Crystal & Space group & Functional & Result & experimental value \\
\hline
WSe3 & P6/mmm & LAK & density of states within about 0.4 eV of the Fermi level 0.643 states/eV per atom & - \\
aluminium nitride & F-43m & HSE & computed smallest direct gap 5.731 eV & AlN (F-43m): smallest direct gap = 5.93 eV (film, spectroscopic ellipsometry) \\